HSE12 predicts that triclinic Sn$_{2}$LiCl$_{5}$ (space group P1, No. 1) (+1% biaxial strain in the (001) plane) has a computed band gap of 3.56 eV.
DFT (PBEsol) gives NiAg2In3 (space group P3m1) a computed band gap of 0.00 eV.
r2SCAN+SOC predicts that orthorhombic PbPt$_{6}$Ta (space group Amm2, No. 38) has a computed band gap of 0.00 eV.
PBE0 gives WSnO4 (space group Pnna) (+2.4% shear strain between [010] and [001]) (remark: doubtful: the differences between the cells may be largely numerical noise or rounding) a computed band gap of 2.84 eV. In experiments on unstrained WSnO4 (α (orthorhombic), Pnna), the band gap is 1.7 eV (indirect, approximate).
r2SCAN meta-GGA gives MoRu2Ni (space group P4/mmm) (+1.6% uniaxial strain along [100], other dimensions held) a computed band gap of 0.00 eV.
HSE06+D3 gives monoclinic BF$_{2}$ (space group P2$_{1}$/c, No. 14) a computed band gap of 6.82 eV.
DFT (PBEsol) predicts that HfZrO4 (space group Cmmm) (+1.5% shear strain between [100] and [001]) has a computed band gap of 3.61 eV.
HSE06 hybrid DFT predicts that RbKPb2Bi2 (space group P3m1) has a computed band gap of 0.41 eV.
HSE06 hybrid DFT gives cubic SnIr$_{7}$ (space group Fm$\bar{3}$m, No. 225) (+2.4% uniaxial strain along [110]) a computed band gap of 0.00 eV.
HISS predicts that monoclinic SbCl$_{5}$ (antimony(V) chloride) (space group P2$_{1}$/c, No. 14) (at 4 GPa) has a computed band gap of 3.50 eV.
AM05 gives orthorhombic CuCo$_{2}$Ca$_{2}$ (space group Immm, No. 71) (spins parallel) a computed band gap of 0.00 eV.
QSGW gives orthorhombic AlGaPAs (space group Pmm2, No. 25) (+0.75% biaxial strain in the (100) plane) a computed band gap of 2.09 eV.
HSE06 hybrid DFT gives trigonal Cr$_{3}$W$_{3}$C$_{2}$N$_{4}$ (space group P3m1, No. 156) a computed band gap of 0.00 eV.
rev-vdW-DF2 predicts that monoclinic WSeTe (space group C2/m, No. 12) (C2/m order with 65% unlike pairs) has a computed band gap of 0.87 eV.
HSE06 hybrid DFT gives trigonal SrBaTe$_{2}$O$_{8}$ (space group P$\bar{3}$m1, No. 164) a computed band gap of 4.75 eV.
evGW0@r2SCAN predicts that C3H6MoN2O6 (space group P21/m) has a computed band gap of 6.04 eV.
r2SCAN meta-GGA predicts that tetragonal AgPd$_{2}$Mg (space group P4/mmm, No. 123) has a computed band gap of 0.00 eV.
HSE06 hybrid DFT predicts that tetragonal Mo$_{8}$Nb (space group I4/mmm, No. 139) (+1% biaxial strain in the (001) plane, other dimensions held) has a computed band gap of 0.00 eV.
evGW@r2SCAN gives 3R-ScAgO$_{2}$ a computed band gap of 4.26 eV. Experiment gives it an optical gap of 3.8 eV (powder, diffuse reflectance).
r2SCAN meta-GGA gives hexagonal AuZnSb (space group P6$_{3}$mc, No. 186) (-3% biaxial strain in the (0001) plane) a computed band gap of 0.00 eV.
DD-r2SCANH gives anti-Ruddlesden–Popper Ca$_{4}$As$_{2}$O a computed band gap of 2.20 eV.
HSE06 hybrid DFT gives MgMnTeO6 (space group P312) (at 2 GPa) (remark: not the ground state) a computed band gap of 3.75 eV.
LDA (VWN) predicts that Mo2GaC MAX phase (space group P63/mmc) (-2.4% uniaxial strain along [0001]) has a computed band gap of 0.00 eV. As measured, unstrained Mo2GaC (MAX phase, P63/mmc) has a band gap of 0 eV (a metal, no gap).
DFT (PBEsol) predicts that tetragonal PdPtGeSi (space group P4mm, No. 99) has a computed band gap of 0.00 eV.
HSE12s predicts that orthorhombic SnCu$_{2}$Te$_{3}$ (space group Imm2, No. 44) (at 2 GPa) (remark: doubtful) has a computed band gap of 0.35 eV.
HSE12s gives rhombohedral Cu$_{3}$Se$_{2}$ (space group R32, No. 155) a computed band gap of 0.00 eV.
SCAN gives tetragonal PtCr$_{2}$WC (space group P4/mmm, No. 123) a computed band gap of 0.00 eV.
DFT (PBEsol) gives tetragonal IrCoV$_{2}$Si$_{2}$ (space group P$\bar{4}$m2, No. 115) a computed band gap of 0.20 eV.
DFT-LDA gives Y2MnZrS6 (space group R3) a computed band gap of 0.94 eV.
HSE06+D3(BJ) gives AlSe (space group P63mc) a computed band gap of 1.87 eV.
HSEsol predicts that monoclinic Sb$_{2}$TeSe$_{2}$ (space group C2/m, No. 12) has a computed band gap of 0.26 eV.
vdW-DF-C09 predicts that tetragonal Pb$_{3}$NiBa (space group I4mm, No. 107) has a computed band gap of 0.00 eV.